1. Sr3IrN [Pnma]: r2SCAN computed bandgap 0.0 eV
2. BeFeMgH6 [I-4, tetragonal]: r2SCAN computed bandgap 2.6 eV
3. Au3Rb2CsP2 [R-3m, rhombohedral]: r2SCAN+rVV10 computed bandgap 1.5 eV
4. SnPtMgLi [F-43m, cubic]: PBE computed bandgap 0.0 eV
5. VAg4KO4 [F-43m, cubic]: r2SCAN+rVV10 computed bandgap 2.7 eV
6. LiF [P63/mmc, hexagonal]: DD-r2SCANH computed bandgap 15.7 eV; vs experiment: LiF (Fm-3m): band gap 14.0 eV
7. Zn2P2S6 [C2/m]: DD-r2SCANH with spin-orbit coupling computed bandgap 3.6 eV; vs experiment: band gap 3.5 eV
8. Al3Zn3Lu4Eu2 [I4/mmm, tetragonal]: r2SCAN computed bandgap 0.0 eV
9. MgRb2Ge4 [F-43m, cubic]: HSE06 computed bandgap 1.4 eV
10. Hg2O [C2/c]: HSE06 computed bandgap 0.5 eV
11. Pd2BiKO4 [P4/mmm, tetragonal]: HSE06 computed bandgap 0.3 eV
12. IrBiS3 [Pnma, orthorhombic]: HSE06 computed bandgap 1.1 eV
13. NbScO4 [P21/c, monoclinic]: HSE06 computed bandgap 3.5 eV; vs experiment: NbScO4 (P2/c): optical gap 4.8 eV (from a fit with excitons, not a Tauc plot, at room temperature, by diffuse reflectance, on a powder)
14. VCoO4 [Imma, orthorhombic]: r2SCAN+U computed bandgap 0.4 eV
15. NpPt2GeSi [P4/nmm]: r2SCAN computed bandgap 0.0 eV
16. ScZr3Cl4 [R-3m]: HSE06 computed bandgap 0.4 eV